Computed values

Q: What does HSE06+D3 give for Ba2NbO6Tb (I4/m, #87)?
A: The electronic permittivity is 4.25.

Task: estimate the optB88-vdW result for Cs2Hg3I8 (Cm, #8).
Answer: lattice constant a 7.411 Å, lattice constant b 22.026 Å, lattice constant c 7.694 Å and cell angle β 110.65 degrees

Experimentally, SnTe (Fm-3m) has a formation enthalpy of -60.7 kJ/mol, or -0.315 eV/atom (298 K).
Task: estimate the PBE0 result for rocksalt SnTe.
Answer: formation energy -0.26 eV per atom

Measurements on CuLiO4V (Imma) find a static permittivity of 7.4 (single crystal, along a, 2 K, linear background of quasi-static polarisation loops).
Task: estimate the r2SCAN+D3, with HSE06's ε∞ result for distorted inverse spinel CuLiO4V.
Answer: static dielectric constant 11.1

When GeMg2 (Fm-3m) is measured, the formation enthalpy is -103 kJ/mol (least negative of the published measurements).
Q: What does HSE give for antifluorite GeMg2?
A: The formation energy is -0.32 eV per atom.

Q: What does revPBE give for O5PTiTl (Pna2_1, #33) (remark: of the electrons alone, at long wavelengths)?
A: The refractive index is 2.07 and the birefringence is 0.0579.

As measured, O3Sb2 (Fd-3m) has a formation enthalpy of -721 kJ/mol (β, cubic).
Q: What does PBE0 give for senarmontite (O3Sb2)?
A: The formation energy is -1.30 eV per atom.

Experimentally, Al2Ce (Fd-3m) has a volume of 21.74 Å³/atom (diffraction).
Task: estimate the revPBE result for cubic Laves phase Al2Ce.
Answer: volume 21.4 Å³ per atom

Experimentally, CsLu7S11 (Cmce) has a volume of 25.13 Å³/atom (293 K, diffraction).
Q: What does BLYP give for CsLu7S11 (Cmce, #64)?
A: The volume is 27.0 Å³ per atom.

In the lab, BaO (Fm-3m) shows an electronic permittivity of 3.83 (rocksalt).
Q: What does GGA-PBEsol give for rocksalt BaO (Fm-3m, #225)?
A: The electronic permittivity is 4.28.

Experiment gives C2Ce (I4/mmm) a formation enthalpy of -97.1 kJ/mol (tetragonal, 298 K).
Task: estimate the rVV10 result for CaC2-type C2Ce.
Answer: formation energy -0.24 eV per atom

Experimentally, Tl4CdI6 (P4/mnc) has a volume of 37.19 Å³/atom (293 K, diffraction).
Q: What does optB88-vdW give for Tl4CdI6 (P4/mnc)?
A: The volume is 37.8 Å³ per atom.

In experiments on EuF2 (Fm-3m), a = 5.836 Å (fluorite).
Q: What does rev-vdW-DF2 give for cubic EuF2?
A: The lattice constant a is 5.817 Å.

Q: What does optB86b-vdW give for Na3Sn2ClF6 (R-3c)?
A: The volume is 17.0 Å³ per atom.

Q: What does BLYP give for CrO6Sc3 (R-3, #148)?
A: The formation energy is -3.31 eV per atom.

Experiment gives Ce2O3 (P-3m1) a band gap of 2.4 eV (optical measurement).
Task: estimate the CAM-B3LYP result for A-type Ce2O3 (lattice parameters and atomic positions from r2SCAN+U).
Answer: calculated band gap 6.39 eV